compound & symmetry & case & experimental value & method & result \\
\hline
Ba$_2$P$_2$S$_6$ & No. 14 & - & volume 25.44 Å³/atom (diffraction) & DFT-r2SCAN & cell volume per atom 26.4 A^3/atom \\
Bi$_2$TeBr & No. 166 & - & - & r2SCAN+rVV10 & compression modulus 24 GPa \\
TaBe$_3$ & No. 166 & without spin polarization & TaBe3 (R-3m): density 8.345 g/cm³ (X-ray density) & DFT-r2SCAN & mass density 8.32 g cm⁻³; cohesive energy (E$_{coh}$) 5.10 eV/atom; total density of states (TDOS) at E$_F$ 0.251 per eV per atom \\
PbHg7Zn24S32 & Cm & - & - & HSEsol & theoretical fundamental gap including spin–orbit effects 1.88 eV; mass density 5.25 g cm⁻³; formation energy with respect to competing phases 22 meV atom⁻¹ \\